Calculated properties

## La2GaAlO6 (C2/m)
DD-r2SCANH with spin-orbit coupling results
smallest vertical gap relative to the band gap Eg, both from DD-r2SCANH: 0.09 eV

## Np2AsTe (R-3m)
PBE results
ΔEf: -0.69 eV atom⁻¹

## Co3Mn2Ge (Immm)
r2SCAN results
average volume per atom: 11.5 A^3/atom

## MnF3 (C2/m)
r2SCAN+U results
average volume per atom: 14.2 A^3/atom
expt.: MnF3 (C2/c): volume 12.55 Å³/atom (diffraction)

## Eu2Sr2Sb2O (I4/mmm)
r2SCAN results
average volume per atom: 29.6 A^3/atom

## Fe2Sr2O5 (I4/mmm)
r2SCAN+rVV10 results
volumetric mass density: 5.17 g/cc
atomisation energy per atom: 5.43 eV atom⁻¹

## SrIBr (Pnma)
r2SCAN results
volumetric mass density: 4.81 g/cc
energy relative to competing phases: -8 meV atom⁻¹
atomisation energy per atom: 3.66 eV atom⁻¹

## FeMnCs2Cl6 (C2/m)
r2SCAN+U results
average volume per atom: 27.4 A^3/atom

## PtYP (P6_3/mmc)
HSE06 results
magnetization M: 0.00 μB per atom

## BeCO3 (Aem2)
r2SCAN0 results
average volume per atom: 10.1 A^3/atom

## Gd3Nb2B10 (P6/mmm)
PBE results
average volume per atom: 10.9 A^3/atom

## almandine garnet Al2Fe3Si3O12
r2SCAN+U results
remark: the magnetic order is undecided
magnetization M: 0.00 μB per atom

## FeNi2Ba3O8 (P2_1/m)
r2SCAN+U results
theoretical E_gap: 0.00 eV

## Ca3Ge2P4 (P2_1/c)
HSE06 results
theoretical smallest direct gap: 1.43 eV

## T′-CuEu2O4
r2SCAN results
theoretical smallest direct gap: 0.43 eV

## Eu3PI3 (R-3c)
r2SCAN+rVV10 results
ΔEf: -1.70 eV atom⁻¹

## half-Heusler NiErSb
PBE results
average volume per atom: 21.0 A^3/atom
expt.: volume 20.55 Å³/atom (diffraction)

## K2TiF5 (Pmmm)
r2SCAN+U results
theoretical smallest direct gap: 1.99 eV

## FePbSr2O6 (P2_1/c)
r2SCAN+rVV10 results
magnetization M: 0.00 μB per atom

## CrFe2ZnO6 (R3)
r2SCAN+U results
ΔEf: -1.74 eV atom⁻¹

## PbRbF3 (R3c)
r2SCAN results
average volume per atom: 20.5 A^3/atom

## BeMgO2 (Pna2_1)
r2SCAN results
theoretical E_gap: 5.57 eV

## Ru2SrAs2 (I4/mmm)
r2SCAN results
theoretical E_gap: 0.00 eV
expt.: band gap 0 eV (a metal, no gap)

## MnF4 (Pna21), element: Li
r2SCAN+U results
average lithium insertion voltage: 5.50 V
interstitial lithium storage capacity: 194 mAh/g

## SnNb2Ta (P4_2/mmc)
PBE results
shear modulus of elasticity: 43 GPa
modulus of elasticity in tension: 119 GPa

## Re2NiAl2 (I4/mmm)
r2SCAN results
volumetric mass density: 12.16 g/cc
energy relative to competing phases: 13 meV atom⁻¹
atomisation energy per atom: 5.83 eV atom⁻¹
DOS at the Fermi level: 0.45 per eV per atom

## BiSrNa (F-43m)
HSE06 results
theoretical E_gap: 1.44 eV

## WAl2O6 (P4_2/mnm)
PBE results
average volume per atom: 9.9 A^3/atom

## TiK2F6 (P6_3mc)
HSE06 results
theoretical E_gap: 7.33 eV

## Ti3Fe2NiGe3 (Amm2)
r2SCAN results
magnetization M: 0.00 μB per atom

## InSc2Cl5F2 (C2/m)
r2SCAN+rVV10 results
volumetric mass density: 2.97 g/cc
energy relative to competing phases: 21 meV atom⁻¹
atomisation energy per atom: 4.60 eV atom⁻¹

## BiPtEu (P6_3/mmc)
r2SCAN results
average volume per atom: 26.5 A^3/atom